First-principles data

crystal, space group, system, experiment, functional, remark, ionisation energy [eV]
monoclinic Bi2InSbS2Te4, "Pm, No. 6", "ultrathin sheet, 3-layer slab", -, vdW-DF-cx, doubtful, 4.91
(001)-oriented rutile titanium dioxide surface, "P42/mnm, No. 136", 7.3 Å thick film, "ionisation energy = 7.57 eV (single crystal, (001) face, UPS work function plus XPS valence-band edge)", HSE06, -, 6.60
Ge7Si, C2/m, "(110) surface, 13.0 Å film, hydrogen-capped", -, PBE+D3, -, 4.42
(11-20)-oriented 2H-silicon surface, -, H-terminated 3.8 Å slab, -, PW91, -, 5.70
rhombohedral BiSbTe3, "R3m, No. 160", "ultrathin sheet, 3-layer slab", -, PBE0@PBE, doubtful, 4.96
CdMgSSe, R3m, "(11-20) surface, 6.2 Å film", -, HSE06@PBE, -, 6.48
BaNCSCl, P21/m, "(010) surface, 9.3 Å film", -, LAK, -, 6.00
(001)-oriented monoclinic HZO surface, "P21, No. 4", 5.2 Å thick film, -, PBEsol, -, 4.59